Calculated properties

Crystal	Space group	System	Method	Volume per atom [Å³ per atom]	expt.
AgInO(AsO4)	C2/c	-	r2SCAN+rVV10	13.4	-
AsN	P213	-	r2SCAN	13.8	-
ordered Mn4In0.5Ga0.5	I4/mmm	-	r2SCAN	15.4	-
ErZrSbO5	C2/c	-	r2SCAN+rVV10	13.4	-
AgGeF3	P21/c	-	r2SCAN+rVV10	15.6	-
strontium sulfate	I4_1/a	-	r2SCAN	12.8	SrSO4 (Pnma): volume = 12.83 Å³/atom (diffraction)
magnesium thioaluminate	Pmmn	NSP calculation	r2SCAN+rVV10	18.5	MgAl2S4 (Pnma): volume = 19.10 Å³/atom (diffraction)
CaCr2O4	Pmmn	-	r2SCAN+U	11.7	volume = 11.79 Å³/atom (diffraction)